According to LDA, ordered AlTe0.5S0.5 (C2/m, #12) has an average electron effective mass of 0.78 m0.

According to PBEsol, ordered YSb0.2P0.8 (Immm, #71) (+4.5% shear, axes [010] and [001]) has a density of states within about 0.2 eV of the Fermi energy of 0.146 states/eV per atom, an E_strain of 5.395 meV atom⁻¹ and a shear stress τ of 1.650 GPa.

According to PET-OMat-S (machine-learned potential), intermetallic NiCu2In (P4/mmm, #123) has a volume per atom of 13.8 Å³/atom.

At the r²SCAN level, Cu3ScIn2O6 (C2/m) shows a shear sound speed (polycrystalline) of 2.605 km/s and a Debye temperature Θ_D from the average sound velocity of 367.4 K.

According to r²SCAN+rVV10, intermetallic PdPtAl4 (P4/mmm, #123) has a mixing enthalpy with respect to Fm-3m PdAl2 and Fm-3m PtAl2 of 2.130 meV atom⁻¹.

At the PET-MAD-S 1.6 (machine-learned potential) level, KAg2SbCl6 (R-3, #148) shows a ΔH_f of -1.11 eV/atom.

According to LDA, the barium indium oxide BaIn2O4 (Fd-3m, #227) has a theoretical direct gap E_g,dir of 1.767 eV. When BaIn2O4 (monoclinic, P21/c) is measured, the band gap is 2.8 eV (powder, diffuse reflectance).

At the optB88-vdW level, rock-salt thallium bromide shows a volume per atom of 37.4 Å³/atom. In experiments on TlBr (Pm-3m), the volume is 31.52 Å³/atom (diffraction).

At the r²SCAN level, intermetallic Pt2AuZn3 (P4/mmm, #123) shows a lowest zone-center optical phonon frequency (negative if imaginary) of 42.24 cm^-1.

At the r²SCAN level, NiAsTe (Pmn21, #31) (same cell size and shape as NiAsSe) shows a lowest zone-center optical phonon frequency (negative if imaginary) of 96.21 cm^-1.

At the LDA level, rucklidgeite (PbBi2Te4) (remark: without LO-TO splitting) shows a top zone-centre optical mode of 141 cm^-1.

According to rMS-RPBEl, the titanium nickel silicide TiNiSi (P4/nmm, #129) has a ΔH_f of -0.77 eV/atom.

At the MACE-MPA-0 (machine-learned potential) level, chalcopyrite zinc germanium phosphide (+3.6% equibiaxial strain in (001)) shows a volume per atom of 21.1 Å³/atom. In experiments on unstrained ZnGeP2 (I-42d), the volume is 20.05 Å³/atom (diffraction).

At the HSE06 level, KFe2IO6 (R3) shows a lowest zone-center optical phonon frequency (negative if imaginary) of 94.04 cm^-1.

At the PBEsol level, ordered Rb3TeSe0.5S0.5 (P3, #143) shows a volume per atom of 39.8 Å³/atom.

At the PBEsol level, KAg2SbSe3S (Cm, #8) (remark: doubtful) shows a static ε_r of 13.7.